DFT results

With HSE, we obtain for Zr4NS (I41md) a calculated band-gap energy of 0.00 eV. Calculations on a (101)-oriented surface of RhSn2 (I4/mcm) (t_film = 4.2 Å) with r2SCAN+SOC yield a calculated band-gap energy of 0.00 eV. In the lab, bulk RhSn2 (C16, I4/mcm) shows a band gap of 0 eV (a metal, no gap). With HSE, we obtain for a (11-20)-oriented surface of ZrPd2O6 (P-31m) (t_film = 5.1 Å) a calculated band-gap energy of 2.08 eV. With PBEsol+D3(BJ), we obtain for Ba3AlN3 (P63/m) a calculated band-gap energy of 0.37 eV. With SCAN+rVV10, we obtain for a (101)-oriented surface of RhPtCu4 (P4/mmm) (t_film = 10.5 Å) a calculated band-gap energy of 0.00 eV. Calculations on a (010)-oriented surface of molybdenum diarsenide (MoAs2) (C2/m) (t_film = 4.9 Å) with HSE yield a calculated band-gap energy of 0.00 eV. In experiments on bulk MoAs2 (C2/m), the band gap is 0 eV (a metal, no gap). With HSE, we obtain for hafnium diselenide (HfSe2) (Pca21) a calculated band-gap energy of 1.53 eV. Experiment gives HfSe2 (phase not stated) a band gap of 1.13 eV (indirect, bulk). Calculations on Yb2PdIr3 (R-3m) with optB88-vdW (remark: 4f levels left out) yield a calculated band-gap energy of 0.00 eV. Calculations on Sn2InSbTe5 (Cmc21) with vdW-DF-C09 yield a calculated band-gap energy of 0.75 eV. With sX-LDA, we obtain for a (010)-oriented surface of RbNa5As2 (Immm) (t_film = 13.4 Å) a calculated band-gap energy of 0.25 eV. Calculations on a (11-20) slab of KYbS2 (approximately 8 Å thick) with r²SCAN (remark: 4f levels left out) yield a calculated band-gap energy of 2.75 eV. Calculations on the (100) surface of LaFe2AlO6 (Imm2) (8.4 Å film) with HSE03 yield a calculated band-gap energy of 1.86 eV. Calculations on a (11-20)-oriented surface of SrMgPd4Sn2 (R-3m) (t_film = 6.8 Å) with HSE yield a calculated band-gap energy of 0.00 eV. Calculations on SrPtZn (Pnma) with r²SCAN yield a calculated band-gap energy of 0.00 eV. Calculations on Li3Au8 (C2/m) with r²SCAN yield a calculated band-gap energy of 0.00 eV. With PBEsol+DMFT, we obtain for MnFeB2 (Pmc21) a calculated band-gap energy of 0.00 eV. With r2SCAN+SOC, we obtain for WRu3Si2 (P4/mmm) a calculated band-gap energy of 0.00 eV. Calculations on a (010)-oriented surface of strontium tungstate (SrWO4) (P2/c) (t_film = 17.3 Å) with HSE yield a calculated band-gap energy of 5.01 eV. Calculations on MnCoNiSe3 (P21/m) with HSE (remark: doubtful) yield a calculated band-gap energy of 0.00 eV. With TM, we obtain for a sheet of GeAs2 (Pbam) (1 layer) a calculated band-gap energy of 1.32 eV. When bulk GeAs2 (Pbam) is measured, the band gap is 1.06 eV. With HSE06@PBE, we obtain for GaBN2 (P3m1) a calculated band-gap energy of 4.81 eV. Calculations on Sr4HfTi3O11 (Pm) with GGA-PBEsol yield a calculated band-gap energy of 0.00 eV. Calculations on Be2HgZnTe4 (Cm) with r²SCAN yield a calculated band-gap energy of 1.10 eV. With HISS+SOC, we obtain for the (100) surface of Cu2InAlTe4 (I-4) (6.1 Å film) a calculated band-gap energy of 1.62 eV. Calculations on a (100)-oriented surface of Au6Ag2Zn3 (C2/m) (t_film = 13.9 Å) with HSE yield a calculated band-gap energy of 0.00 eV. Calculations on WPt12 (Im-3) with BLYP yield a calculated band-gap energy of 0.00 eV. With HISS, we obtain for the (100) surface of SrRuGe3 (I4mm) (13.3 Å film) a calculated band-gap energy of 0.00 eV. With r²SCAN, we obtain for the (001) surface of Ba2MoO4 (I4/mmm) (6.7 Å film) a calculated band-gap energy of 0.00 eV. Calculations on Cs3KAg2SbAs (Pm) with r²SCAN yield a calculated band-gap energy of 1.35 eV. Calculations on a (100)-oriented surface of Pd2Cu2InSn (I4mm) (t_film = 5.6 Å) with r²SCAN yield a calculated band-gap energy of 0.00 eV. With r²SCAN, we obtain for a (100)-oriented surface of SrRhGe3 (I4mm) (t_film = 6.6 Å) a calculated band-gap energy of 0.00 eV. With HSEsol, we obtain for a (110)-oriented surface of rutile ruthenium dioxide (t_film = 12.6 Å) a calculated band-gap energy of 0.00 eV. In the lab, bulk RuO2 (P42/mnm) shows a band gap of 0 eV (a metal, no gap).